Q: What does the study of doping limits (r2SCAN, against HSE06's band edges) give for CuHg2GaS4 (I-4)?
A: The n-type dopability limit below the conduction-band minimum (CBM) is -0.09 eV and the p-type Fermi level limit above Ev is 0.25 eV.

Task: estimate the r2SCAN meta-GGA result for monoclinic Ir3O7 (P2_1/c).
Answer: density 10.42 g/cm^3, energy relative to competing phases 50 meV per atom, cohesive energy 4.93 eV atom⁻¹ and DOS(EF) 0.50 per eV per atom

Task: estimate the PET-MAD, by classical dynamics at 300 K result for tetragonal Re9Al8Si10 (I4mm) (temperature: 1600).
Answer: linear CTE at room temperature (MD, universal potential) 8.2 ppm/°C

Task: estimate the r2SCAN+rVV10 result for K2BeGeTe4 (I-42m).
Answer: formation energy per atom -0.7 eV atom⁻¹

Q: What does r2SCAN meta-GGA give for the (1 1 0) face of monoclinic TeO2 (P2_1/c)?
A: The specific surface energy is 0.4 J/m^2.

Task: estimate the HSE06 hybrid DFT result for tetragonal CdBeTe2 (I-42d).
Answer: valence band complexity factor Nv*K* from HSE06 1.2, smallest eigenvalue of the HSE06 hole effective mass tensor 0.46 m_0, largest eigenvalue of the HSE06 hole effective mass tensor 0.51 m_0, HSE06 minimum direct VB1–VB2 splitting near the VBM 0.00 eV, assured HSE06 complexity factor for holes 1.2 and assured hole density-of-states effective mass (HSE06) 0.57 m_0

Q: What does r2SCAN meta-GGA give for monoclinic Mo9S26 (Cm)?
A: The ε_elec from r2SCAN is 7.77.

Q: What does r2SCAN meta-GGA give for hexagonal CsPt2Sn (P6_3/mmc)?
A: The shear elastic modulus is 16 GPa and the Young's modulus E is 44 GPa.

Q: What does r2SCAN+rVV10 give for the (3 1 0) face of tetragonal Y4Ag2Sb (I-42d)?
A: The specific surface energy is 1.2 J/m^2.

Q: What does HSE06 hybrid DFT give for triclinic Mg7Ni4V4O17 (P-1)?
A: The calculated electronic band gap is 2.9 eV.

Task: estimate the r2SCANh result for triclinic Ag15BiAl16Se24S8 (P1).
Answer: calculated band-gap energy (incl. SOC) 1.64 eV, density 4.80 g/cm^3 and energy relative to competing phases 34 meV per atom

Q: What does r2SCAN meta-GGA give for Ni3Ta7O20 (Cmmm)?
A: The V/N is 11 Å3/atom.

Q: What does r2SCAN+rVV10 give for La2BiSe (R-3m)?
A: The formation energy per atom is -1.8 eV atom⁻¹.

Task: estimate the r2SCAN meta-GGA result for tetragonal Zr8N5 (P-4m2).
Answer: density 6.82 g/cm^3, energy relative to competing phases 31 meV per atom, cohesive energy 6.87 eV atom⁻¹ and DOS(EF) 0.44 per eV per atom

Q: What does r2SCAN meta-GGA give for KIrSeS (P-3m1)?
A: The compression modulus is 71 GPa.

Q: What does r2SCAN+rVV10 give for the (0 0 1) face of orthorhombic Pb2Bi2Cu2O4TeSe (Pmma)?
A: The specific surface energy is 0.2 J/m^2.

Task: estimate the r2SCAN meta-GGA result for orthorhombic Pd2IrSbTe2 (Pnma).
Answer: compression modulus 118 GPa

Q: What does r2SCAN+rVV10 give for orthorhombic K3TaO4 (Pnma)?
A: The formation energy per atom is -2.5 eV atom⁻¹.

Q: What does HSE06 hybrid DFT give for cubic La3BiO6 (Ia-3)?
A: The calculated electronic band gap is 3.5 eV.

Experimentally, CuS (P63/mmc) has a volume of 16.96 Å³/atom (295 K, diffraction).
Task: estimate the r2SCAN meta-GGA result for trigonal CuS (P-3m1).
Answer: V/N 17 Å3/atom

Task: estimate the r2SCAN meta-GGA result for the (0 1 1) face of orthorhombic LaPd3Si (Imma).
Answer: specific surface energy 1.0 J/m^2

Q: What does r2SCAN meta-GGA give for ScMg5 (P-3m1)?
A: The net magnetization is 0.0 μB/atom.

Task: estimate the HSE06 hybrid DFT result for trigonal MgNiO3 (P-31c).
Answer: calculated smallest direct band-gap energy Eg,dir 2.74 eV

Q: What does r2SCAN meta-GGA give for Fe7Rh2Al (P4/mmm)?
A: The formation energy per atom is -0.3 eV atom⁻¹.